{"compound": "IrSi", "space_group": "Pm-3m", "method": "r2SCAN meta-GGA", "remark": "doubtful: it includes the strain energy of another functional's geometry", "formation energy [eV/atom]": -0.21, "measured": "IrSi (Pnma): formation enthalpy -128.8 kJ/mol (powder, high-temperature direct synthesis calorimetry)"}
{"compound": "rock-salt GeC", "space_group": "Fm-3m", "method": "TPSS", "remark": "doubtful: it includes the strain energy of another functional's geometry", "formation energy [eV/atom]": 1.11}
{"compound": "rock-salt SnS", "space_group": "Fm-3m, no. 225", "method": "PET-MAD-S 1.6 (machine-learned potential)", "formation energy [eV/atom]": -0.43, "measured": "SnS (Pnma): formation enthalpy -24 kcal/mol (298 K)"}
{"compound": "MgHg3Ge2Se8", "space_group": "C2", "method": "DFT (PBE)", "formation energy [eV/atom]": -0.37}
{"compound": "WHfO4", "space_group": "P-6m2, no. 187", "method": "DFT (PBE)", "remark": "doubtful: it includes the strain energy of another functional's geometry", "formation energy [eV/atom]": -2.25}
{"compound": "PtFeCoNi", "space_group": "Pmm2, no. 25", "method": "r2SCAN meta-GGA", "remark": "doubtful: it includes the strain energy of another functional's geometry", "formation energy [eV/atom]": -0.11}
{"compound": "Co3Au2Ag3Sn4", "space_group": "P2/m, no. 10", "method": "DFT (PBEsol)", "remark": "doubtful: it includes the strain energy of another functional's geometry", "formation energy [eV/atom]": 0.07}
{"compound": "TiWSe5", "space_group": "I4mm, no. 107", "method": "DFT (PBE)", "formation energy [eV/atom]": -0.20}
{"compound": "MgSnSe2", "space_group": "P4mm, no. 99", "method": "rev-vdW-DF2", "formation energy [eV/atom]": -0.60}
{"compound": "W2Mo2S3Te5", "space_group": "Pm, no. 6", "method": "r2SCAN+rVV10", "remark": "doubtful: it includes the strain energy of another functional's geometry", "formation energy [eV/atom]": -0.44}
{"compound": "HfTi2GeO8", "space_group": "Pmmm, no. 47", "method": "DFT (PBEsol)", "formation energy [eV/atom]": -2.80}
{"compound": "ordered In0.5Ga0.5Se", "space_group": "P63mc, no. 186", "method": "PBE+D3(BJ)", "formation energy [eV/atom]": -0.49}
{"compound": "CO2", "space_group": "Fm-3m, no. 225", "method": "DFT (PBEsol)", "formation energy [eV/atom]": 2.11}
{"compound": "CdZnO2", "space_group": "Pmmm", "method": "DFT-LDA", "formation energy [eV/atom]": -1.05}
{"compound": "ZnGeN2", "space_group": "R3m, no. 160", "method": "SevenNet-0+D3(BJ) (machine-learned potential)", "formation energy [eV/atom]": -0.16}
{"compound": "Ir5B4", "space_group": "P63/mmc", "method": "RPBE", "remark": "doubtful: it includes the strain energy of another functional's geometry", "formation energy [eV/atom]": -0.17}
{"compound": "NiCuAl3", "space_group": "P3m1, no. 156", "method": "BLYP", "formation energy [eV/atom]": -0.49}
{"compound": "ordered InAs0.5Sb0.5", "space_group": "R3m, no. 160", "method": "PET-OMat-S (machine-learned potential)", "formation energy [eV/atom]": -0.15}
{"compound": "Ge2SnSiO8", "space_group": "Pmmm, no. 47", "method": "SevenNet-0 (machine-learned potential)", "formation energy [eV/atom]": -1.79}
{"compound": "elpasolite Cs2LiLaCl6", "method": "PET-MAD-S 1.6 (machine-learned potential)", "formation energy [eV/atom]": -2.48}
{"compound": "Cu2P2Se7", "space_group": "C2/m", "method": "DFT-LDA", "remark": "doubtful: it includes the strain energy of another functional's geometry", "formation energy [eV/atom]": 0.11}
{"compound": "W3Ag", "space_group": "R-3m, no. 166", "method": "rSCAN", "formation energy [eV/atom]": 0.52}
{"compound": "Zr2W3N5", "space_group": "R-3m, no. 166", "method": "PET-OMat-S (machine-learned potential)", "formation energy [eV/atom]": -0.64}
{"compound": "ordered Hf0.25Zr0.75O2", "space_group": "C222, no. 21", "method": "r2SCAN meta-GGA", "formation energy [eV/atom]": -3.79}
{"compound": "In2NP", "space_group": "P3m1, no. 156", "method": "DFT (PBEsol)", "formation energy [eV/atom]": 0.06}
{"compound": "CrRuCN", "space_group": "R3m, no. 160", "method": "DFT (PBE)", "formation energy [eV/atom]": 0.27}
{"compound": "Pb2O3", "space_group": "Cmcm, no. 63", "method": "rev-vdW-DF2", "formation energy [eV/atom]": -1.13, "measured": "Pb2O3 (P21/c): formation enthalpy -491.7 kJ/mol (298 K)"}
{"compound": "Pb3ZrTi2O9", "space_group": "Cmmm, no. 65", "method": "DFT (PBE)", "remark": "doubtful: it includes the strain energy of another functional's geometry", "formation energy [eV/atom]": -2.33}
{"compound": "K2MnPI", "space_group": "Ima2", "method": "DFT (PBE)", "remark": "not the ground state", "formation energy [eV/atom]": -0.57}
{"compound": "WReSeTe3", "space_group": "P3m1, no. 156", "method": "MS2", "remark": "doubtful: it includes the strain energy of another functional's geometry", "formation energy [eV/atom]": -0.01}
{"compound": "ordered HgSe0.5Te0.5", "space_group": "P3m1, no. 156", "method": "DFT (PBE)", "formation energy [eV/atom]": -0.16}
{"compound": "Pb2SbTaO6", "space_group": "Amm2", "method": "r2SCAN meta-GGA", "remark": "doubtful: it includes the strain energy of another functional's geometry", "formation energy [eV/atom]": -1.87}